At the DFT-r2SCAN level, Cu2 Ge1 Hg1 Te4 (Ama2, no. 40) shows an electronic density of states near the Fermi level (within about 0.4 eV) of 0.364 states/eV per atom and a configurational energy (I-42m ordering taken as zero) of 57.06 meV atom⁻¹.
According to DFT-r2SCAN, Al8 Fe4 Hf1 (I4/mmm, no. 139) (at p = 5 GPa) has an electronic density of states near the Fermi level (within about 0.4 eV) of 0.416 states/eV per atom, a degree of spin polarisation around EF of -23.88 %, a modulus of rigidity (Hill average) of 106.8 GPa, a Young's modulus E in the Hill approximation of 261.1 GPa, an elastic stiffness c11 of 346.5 GPa and an elastic stiffness c12 of 59.20 GPa.
At the DFT-HSE06 level, Mg3MoN3 (Cmcm) (-0.8% biaxial strain in the (001) plane) shows an electronic density of states near the Fermi level (within about 0.4 eV) of 0.067 states/eV per atom.
At the DFT-HSE06 level, ordered Mg0.5Zn0.5Pd (Pm-3m, no. 221) (remark: doubtful: the k-mesh, or the interpolation on it, may be too coarse) shows an electronic density of states near the Fermi level (within about 0.4 eV) of 0.283 states/eV per atom.
According to PBEsol+SOC, Ge6 Hf1 Ni6 (P6/mmm, no. 191) has an electronic density of states near the Fermi level (within about 0.4 eV) of 0.580 states/eV per atom.
At the SCAN+rVV10 level, S6 Se4 Sn3 V2 (P3m1, no. 156) (under uniaxial strain of +3% in the [11-20] direction) (remark: doubtful: the cells may differ in a second way, such as a distortion that only some of them made, so their differences needn't come from the stated change) shows an electronic density of states near the Fermi level (within about 0.4 eV) of 0.237 states/eV per atom.
At the DFT-PBEsol level, Ag2 Ga1 Sb1 Te4 (Fmm2, no. 42) shows an electronic density of states near the Fermi level (within about 0.4 eV) of 0.198 states/eV per atom.
At the TM level, Nb4GeC3 (P63/mmc) shows an electronic density of states near the Fermi level (within about 0.4 eV) of 0.421 states/eV per atom.
At the DFT-PBEsol level, fcc Co (parallel spins) shows an electronic density of states near the Fermi level (within about 0.4 eV) of 1.141 states/eV per atom, a degree of spin polarisation around EF of -61.21 % and a maximum spin magnetic moment on a single atom of 1.604 μ_B. Experimentally, Co (cubic close-packed (fcc), nanocrystalline, Fm-3m) has an ordered moment of 1.8 μB (film, 21.6 nm, for Co, 300 K, SQUID magnetometry).
According to DFT-PBEsol, MnFe5CoGe (Cm) has an electronic density of states near the Fermi level (within about 0.4 eV) of 1.033 states/eV per atom, a degree of spin polarisation around EF of 6.11 %, a maximum spin magnetic moment on a single atom of 2.395 μ_B and a configurational energy (Pm ordering taken as zero) of 4.578 meV atom⁻¹.
At the DFT-r2SCAN level, Au1 Sn1 Zr1 (Pnma, no. 62) shows an electronic density of states near the Fermi level (within about 0.4 eV) of 0.418 states/eV per atom.
At the DFT-r2SCAN level, O4 W1 Y1 (I41/a, no. 88) (at p = 3 GPa) shows an electronic density of states near the Fermi level (within about 0.4 eV) of 0.507 states/eV per atom.
At the HSE12s level, Co2 Ti5 (C2/c, no. 15) (+2% [010] uniaxial strain, lateral dimensions fixed) (remark: doubtful: the average over energy may be far from the value at the Fermi level itself, and can even change the other way) shows an electronic density of states near the Fermi level (within about 0.4 eV) of 0.470 states/eV per atom.
At the WC level, Co3GeSi (Cmcm) (spins ferromagnetic) shows an electronic density of states near the Fermi level (within about 0.4 eV) of 0.759 states/eV per atom, a degree of spin polarisation around EF of -16.90 % and a maximum spin magnetic moment on a single atom of 0.570 μ_B.
At the SCAN level, B19 TiPd (Pmma) shows an electronic density of states near the Fermi level (within about 0.4 eV) of 0.987 states/eV per atom.
According to DFT-r2SCAN, Ag2 Al1 Ba4 Zn1 (C2, no. 5) has an electronic density of states near the Fermi level (within about 0.4 eV) of 0.825 states/eV per atom and an E_rel (reference: Pmm2 ordering, 50% unlike pairs) of -8.168 meV atom⁻¹.